{"formula": "CoF2", "sg": "P42/mnm", "case": "+0.8% biaxial strain in the (001) plane", "xc": "HSE03", "largest atomic spin magnetic moment [μ_B]": 2.788, "lab value": "unstrained CoF2 (P42/mnm): ordered moment = 2.57 μB (for Co, at a low temperature)"}
{"formula": "Cs3MnCu2F9", "sg": "P4/mmm", "xc": "r2SCAN meta-GGA", "largest atomic spin magnetic moment [μ_B]": 4.500}
{"formula": "GeCrTe3", "case": "sheet, +1.6% biaxial strain in its plane", "xc": "DFT-LDA", "largest atomic spin magnetic moment [μ_B]": 2.792}
{"formula": "Sr3CdIrO6", "sg": "R-3c", "case": "+1.6% biaxial strain in the (0001) plane", "xc": "r2SCAN meta-GGA", "largest atomic spin magnetic moment [μ_B]": 0.436}
{"formula": "Pb2NiWO6", "sg": "Fm-3m", "case": "-1% [001] uniaxial strain", "xc": "HSE06 hybrid DFT", "largest atomic spin magnetic moment [μ_B]": 1.744}
{"formula": "RbNiF3", "sg": "Pm-3m", "xc": "DFT (PBEsol)", "largest atomic spin magnetic moment [μ_B]": 1.499}
{"formula": "Cs4MnNi3F12", "sg": "R-3m", "xc": "rSCAN", "largest atomic spin magnetic moment [μ_B]": 4.640}
{"formula": "Cr7Cd2Sn6", "sg": "P2/m", "xc": "DFT (PBE)", "largest atomic spin magnetic moment [μ_B]": 3.090}
{"formula": "Bi2MnAlO6", "sg": "Amm2", "xc": "DFT (PBEsol)", "largest atomic spin magnetic moment [μ_B]": 3.583}
{"formula": "MnPtTe2", "sg": "Pmma", "xc": "HSE06 hybrid DFT", "largest atomic spin magnetic moment [μ_B]": 4.031}
{"formula": "VCuCl2F", "sg": "C2/m", "case": "at a pressure of 6 GPa", "xc": "DFT (PBEsol)", "remark": "doubtful: it relaxed to a cell whose proportions differ from the given one's by over 8%", "largest atomic spin magnetic moment [μ_B]": 2.240}
{"formula": "VSSe", "case": "sheet", "xc": "HSEsol", "largest atomic spin magnetic moment [μ_B]": 1.154}